BeAg2PbTe3Se in No. 1 was studied in SCAN+rVV10 (remark: doubtful: it includes the strain energy of another functional's geometry), where its formation enthalpy equals -0.2 eV per atom.

MgZn$_{2}$Sn$_{2}$Se$_{5}$ in R3m was studied in DFT (r2SCAN), where its formation enthalpy equals -0.6 eV per atom.

Measurements on Bi2S3 (bismuthinite, Pnma) find a formation enthalpy of -34.2 kcal/mol. Within r²SCAN+D3(BJ), bismuth(III) sulfide in C2/c is found to have a formation enthalpy of -0.5 eV per atom.

Within DFT (PBEsol), AlSnS$_{2}$ in I4/mcm is found to have a formation enthalpy of -0.7 eV per atom.

In the lab, PtGe (Pnma) shows a formation enthalpy of -90.79 kJ/mol (direct synthesis calorimetry). platinum monogermanide in P4/nmm was studied in MACE-MPA-0 (machine-learned potential), where its formation enthalpy equals -0.4 eV per atom.

Within DFT (LDA), InAl5As3Sb3 in P3m1 (remark: doubtful: it includes the strain energy of another functional's geometry) is found to have a formation enthalpy of -0.2 eV per atom.

Within DFT (PBEsol), Ca4PbTe5 in I4/mmm is found to have a formation enthalpy of -1.4 eV per atom.

Within SevenNet-l3i5 (machine-learned potential), ordered Cd$_{0.8}$Mg$_{0.2}$S in I$\bar{4}$m2 is found to have a formation enthalpy of -0.8 eV per atom.

Within TM, TaVIr$_{2}$O$_{8}$ in Immm (remark: doubtful: it includes the strain energy of another functional's geometry) is found to have a formation enthalpy of -1.7 eV per atom.

HfZrBr5Cl in Cm was studied in rSCAN (remark: doubtful: it includes the strain energy of another functional's geometry), where its formation enthalpy equals -1.7 eV per atom.

Ni$_{2}$Si$_{3}$ in P6$_{3}$/mmc was studied in MS2, where its formation enthalpy equals -0.3 eV per atom.

Within PET-OMAD-S (machine-learned potential), SnCd4Se2Te3 in R3m is found to have a formation enthalpy of -0.3 eV per atom.